Computed values

Sr5Ag4In (P4/mmm) was studied in r²SCAN, where its interband ε2 (3 eV) equals 6.9 and its interband ε2 (5 eV) equals 4.0. Within r²SCAN, Ba2DySbO6 (Fm-3m) is found to have a volume of 15.0 Å³/atom. In experiments on it, the volume is 14.98 Å³/atom (diffraction). BaTi2P2O (P4/mmm) was studied in r²SCAN, where its shear modulus equals 42.4 GPa, its Young's modulus equals 109 GPa, its Poisson ratio equals 0.28, its density equals 4.52 g/cm³, its hydrostatic bulk modulus equals 76.2 GPa and its universal anisotropy index equals 1.2. Ni6Ge2B (P-62m) was studied in r²SCAN, where its quadrupole coupling size (B) equals 0.282 MHz and its highest NQR line (B) equals 0.141 MHz. AgZn2MnS4 (I-42m) was studied in r²SCAN, where its interband ε2 (3 eV) equals 2.5 and its interband ε2 (5 eV) equals 4.4. Within r²SCAN, ZrCu2Zn10 (Fmmm) is found to have a mean Bader basin volume (Zr) of 16.0 Å³, a mean Bader basin volume (Cu) of 12.9 Å³ and a mean Bader basin volume (Zn) of 14.2 Å³. CaRu2Si2 (I4/mmm) was studied in r²SCAN, where its computed band gap equals 0.00 eV. Within r²SCAN, U3Cu3Sb4 (I-43d) is found to have a nearest neighbours (Cu–Sb) of 2.70 Å and a nearest neighbours (U–Cu) of 2.97 Å.